## MgZn2O3 in P3m1, (0001) in-plane biaxial strain of +2.25%, no out-of-plane cell relaxation
LDA results
theoretical band-gap energy: 1.1 eV
experimental value: MgZn2O3 (alloy, P63mc): band gap 3.99 eV (film, optical transmission)

## Ti12In2TlSn in P-6m2
r²SCAN results
atomic volume: 18 Å³ per atom

## ordered TaW0.5Mo1.5C3 in Cm
PBE results
atomic volume: 11 Å³ per atom

## Ni2Cu3Al3 in C2/m
vdW-DF-cx results
density of states within about 0.2 eV of the Fermi energy: 0.343 states/eV per atom

## ordered W0.5Mo0.5Si2 in Cmmm, -3% biaxial strain parallel to (100)
PET-OMAD-S (machine-learned potential) results
strain energy per atom: 43.85 meV atom⁻¹
average in-plane stress (tensile positive): -19.02 GPa

## rutile SnO2 in P42/mnm
PBEsol results
remark: doubtful: it includes the strain energy of another functional's geometry
formation enthalpy: -1.7 eV per atom
experimental value: formation enthalpy -579 kJ/mol (298 K)

## ordered In0.5Ga0.5S in P-6m2
PBE+D3(BJ) results
theoretical E_g^dir: 1.001 eV

## indium metaphosphate in Cc, +0.8% biaxial strain parallel to (001)
PBE0@PBE results
theoretical E_g^dir: 7.006 eV

## ordered ZnS0.6Te0.4 in I-4m2
PET-OMat-S (machine-learned potential) results
formation enthalpy: -0.6 eV per atom

## monoclinic cobalt diantimonide, uniaxial strain ∥ [100]: +2.4%
r²SCAN results
atomic volume: 20 Å³ per atom

## Ga3Al3As2Sb4 in Cm, -2.4% biaxial strain in the (100) plane, other dimensions held
MS2 results
CBM effective mass: 0.15 m_0

## Li2HgBi in F-43m, on the lattice of Li2AuBi
r²SCAN results
⟨d_NN⟩: 2.919 Å
mean Hg-site bond distance (CN = 8): 2.919 Å

## fcc platinum
MEAM (force field) results
atomic volume: 15 Å³ per atom
experimental value: volume 15.09 Å³/atom (diffraction)

## CSiO4 in F-43m
PBE+U results
atomic volume: 14 Å³ per atom

## L12 NbCo3, -3% biaxial strain parallel to (001)
PET-OMAD-S (machine-learned potential) results
atomic volume: 11 Å³ per atom

## lithium hexafluoroarsenate(V) in R-3, +0.8% biaxial strain parallel to (0001)
PBE0@PBE results
theoretical band-gap energy: 9.0 eV

## ordered Zr0.25Hf0.75Si in Cmc21, Cmc21 ordered phase, 40% dissimilar pairs
MACE-MPA-0 (machine-learned potential) results
formation enthalpy: -0.9 eV per atom

## Hg3Sb2 in Pn-3m
LDA results
atomic volume: 30 Å³ per atom

## ordered K0.5Na0.5HSe in Pm
PBEsol results
theoretical E_g^dir: 2.173 eV

## Zr2NSe in P4/mmm
MS2 results
remark: doubtful: it includes the strain energy of another functional's geometry
formation enthalpy: -0.9 eV per atom

## AuInTeSe in R3m
r²SCAN results
formation enthalpy: -0.2 eV per atom

## VRhO3 in R3c
PBE+U results
unit cell dimension a: 5.158 Å
lattice parameter c: 14.00 Å

## Sr2TiMnO6 in Fm-3m, -1.2% biaxial strain parallel to (001)
MACE-MPA-0 (machine-learned potential) results
atomic volume: 12 Å³ per atom

## spinel CdAl2S4 in Fd-3m
revPBE results
theoretical E_g^dir: 2.450 eV
experimental value: CdAl2S4 (I-4): band gap 3.94 eV (single crystal, 85 K, transmittance and reflectance)